When tetragonal LiZn2InSe4 in #121 is calculated with PBEsol, the cell volume per atom is 24 Å3/atom.
When cubic Na3AsS4 in #217 is calculated with HSE06, the cell volume per atom is 22 Å3/atom.
We ran HSE06 on PbCd3Zn2Se6 in Cm and found that its cell volume per atom is 27 Å3/atom.
When orthorhombic Sn3SiO8 in #65 is calculated with HISS+SOC, the cell volume per atom is 11 Å3/atom.
We ran r²SCAN on alpha-Sn and found that its cell volume per atom is 35 Å3/atom. When it is measured, the volume is 34.19 Å³/atom (diffraction).
We ran TM on rhombohedral CsKPtH2 in #160 and found that its cell volume per atom is 28 Å3/atom.
We ran r2SCAN+D3(BJ) on alpha-HfNCl (remark: doubtful: two programs disagree under rev-vdW-DF2) and found that its cell volume per atom is 19 Å3/atom.
When cubic Si3Sn in #221 is calculated with rev-vdW-DF2, the cell volume per atom is 19 Å3/atom.
When cubic Au3Rh in #221 is calculated with LDA, the cell volume per atom is 16 Å3/atom.
We ran r²SCAN on rhombohedral LuInB2O6 in #148 and found that its cell volume per atom is 11 Å3/atom.
We ran HSE06 on MgCdZn2Se3S in Cm and found that its cell volume per atom is 24 Å3/atom.
We ran r²SCAN on Nb2W3C2N3 in P3m1 and found that its cell volume per atom is 11 Å3/atom.